First-principles data

mercuric cyanamide in P2_1/c, No. 14 by r2SCAN+rVV10 -> volume per atom 15 Å^3/atom; vs experimental value: volume = 15.25 Å³/atom (diffraction)
Mn2CuAu3Al2 in Pn-3m, No. 224 by DFT (PBE) -> calculated density 10.86 g/cm3, decomposition energy (negative if stable) 52 meV per atom, cohesive energy 3.60 eV per atom, total density of states (TDOS) at E_F 0.39 per eV per atom
ZnBe3ReN5 in Cc, No. 9 by DD-r2SCANH with spin-orbit coupling -> theoretical bandgap energy 2.2 eV
ZrRh in Pnma by DFT (r2SCAN) -> calculated density 8.91 g/cm3, decomposition energy (negative if stable) -81 meV per atom, cohesive energy 6.44 eV per atom, total density of states (TDOS) at E_F 0.41 per eV per atom
BaCoO2 in I-42d, No. 122 by DFT (r2SCAN) -> formation energy -1.9 eV per atom
Co3Al3Cr2O12 in R3, No. 146 by r2SCAN+U -> volume per atom 9 Å^3/atom
TaCo3H in P6_3/mmc, No. 194 by DFT (r2SCAN) -> calculated density 12.07 g/cm3, decomposition energy (negative if stable) -6 meV per atom, cohesive energy 4.99 eV per atom, total density of states (TDOS) at E_F 0.58 per eV per atom
Ru2AlSi in Fm-3m, No. 225 by DFT (PBE) -> magnetization M 0.0 μ_B/atom
bismuth nickel manganese oxide in R3, No. 146 by r2SCAN+U fit to orders, mean field -> mean-field T_C from exchange constants fitted to the energies of magnetic configurations 220 K
BaSm2O4 in Pnma, No. 62 by r2SCAN+rVV10 -> bulk modulus B 114 GPa
NaRh2O3(OH) in P2_1/m, No. 11, non-spin-polarized by DFT (r2SCAN) -> theoretical smallest valence-to-conduction band separation at the same k-point 1.69 eV
Tm3Ni7B2 in R-3m by DFT (PBE) -> volume per atom 13 Å^3/atom
Cu3Cl4 in I-42m by r2SCAN+rVV10 -> calculated density 3.89 g/cm3, decomposition energy (negative if stable) -38 meV per atom, cohesive energy 3.25 eV per atom, total density of states (TDOS) at E_F 0.79 per eV per atom
Cs2Co2O5 in R-3, No. 148 by DFT (r2SCAN) -> largest atom-resolved magnetic moment 2.66 Bohr magnetons, volume magnetization μ_0M 0.00 T, FM stabilisation energy against the most favourable competing order -573.4 meV per magnetic atom
Pt3AgZn4 in I4/mmm, No. 139 by DFT (r2SCAN) -> volume per atom 14 Å^3/atom
HoVRu5Ge2 in P4/mmm, No. 123 by DFT (PBE) -> bulk modulus B 183 GPa
TiTa2Ni2C3 in I4/mmm, No. 139 by DFT (r2SCAN) -> decomposition energy (negative if stable) 59 meV per atom
TlHf2Te6 in Amm2, No. 38 by r2SCAN+rVV10 -> calculated density 7.99 g/cm3, decomposition energy (negative if stable) 28 meV per atom, cohesive energy 4.11 eV per atom, total density of states (TDOS) at E_F 0.10 per eV per atom
RhSBr5 in P-1, No. 2 by r2SCAN+rVV10 -> formation energy -0.3 eV per atom
cubic perovskite barium zirconium trisulfide by r2SCAN+rVV10 -> volume per atom 25 Å^3/atom
ZrCu2Cd in Fm-3m by DFT (r2SCAN) -> bulk modulus B 127 GPa
Ba2ZnBr4F2 in P-4m2, No. 115 by DFT (r2SCAN) -> bulk modulus B 23 GPa
MnFeGe in P-3m1, No. 164 by r2SCAN+rVV10 -> calculated density 7.88 g/cm3, decomposition energy (negative if stable) 95 meV per atom, cohesive energy 4.23 eV per atom, total density of states (TDOS) at E_F 0.60 per eV per atom
Li2Mn4Au3 in Amm2, No. 38 by DFT (r2SCAN) -> formation energy -0.3 eV per atom